DFT results

Compound; Symmetry; Case; Method; Remark; Volume per atom [Å^3/atom]; experimental value
rock-salt GeSe; -; -; RPBE; -; 24.1; GeSe (Pnma): volume 22.57 Å³/atom (diffraction)
ordered TiSi₀.₅Ge₁.₅; C2; uniaxially strained by +0.5% along [001]; DFT-PBE; -; 15.7; -
K₅AgS₃; P6̄2m; -; DFT-PBE; -; 33.5; -
CaSn₂AsBi; P3m1; -; PET-OMAD-S (machine-learned potential); -; 29.7; -
Ta2NbN3; Imm2; -1.5% uniaxial strain along [010]; DFT-PBEsol; -; 10.6; -
monoclinic TiO; C2/m; under biaxial strain of -2% in the (001) plane; GFN1-xTB (tight binding); doubtful: it relaxed to a cell whose proportions differ from the given one's by over 8%; 10.6; unstrained TiO (C2/m): volume 10.80 Å³/atom (diffraction)
AgCuGa₂Se₄; I4̄; under 1.5 GPa; PET-OMAD-S (machine-learned potential); -; 22.3; -
Ba₃CdV₂O₉; P3̄m1; -; PBE+U; -; 13.8; -
InAl₃As₂N₂; C2; -; DFT-PBEsol; -; 16.6; -
HfZrSiO₆; P3m1; -; MACE-MPA-0 (machine-learned potential); -; 10.1; -
Sb₂Te₃; R3̄m; uniaxially strained by +0.75% along [112̄0]; PBE+D3(BJ); -; 31.5; unstrained Sb2Te3 (R-3m): volume 31.97 Å³/atom (302 K, diffraction)
PbMnCl₆; Pmma; -; rVV10; -; 26.7; -
ordered In₀.₇₅Ga₀.₂₅Sb; P4̄3m; -; DFT-PBE; -; 34.8; -
CdPtH₆; R3̄; -; PET-OMAD-S (machine-learned potential); -; 9.0; -
CoMg₅O₆; P3m1; -; CHGNet 0.3.0 (machine-learned potential); -; 12.3; -
Hf₂PtNiSn₂; R3m; -; DFT-PBEsol; -; 19.6; -